B6Ti5 (Cmmm), Zr dopant on a Ti site (Zr_Ti) (site 3 of 3), 1 out of 20 by r2SCAN meta-GGA -> cell length a 3.048 Å, lattice constant b 22.35 Å, cell parameter along the c axis 3.280 Å, average distance from the dopant site to its 7 nearest neighbors 2.446 Å, volume change per atom 1.454 %
AuRbTe (P63/mmc) by r2SCAN meta-GGA -> cell length a 4.734 Å, cell parameter along the c axis 10.47 Å, mass density 6.699 g cm⁻³, average nearest-neighbor distance 3.084 Å, minimum distance between any two atoms 2.733 Å [expt.: a = 4.681, c = 10.375 Å (diffraction)]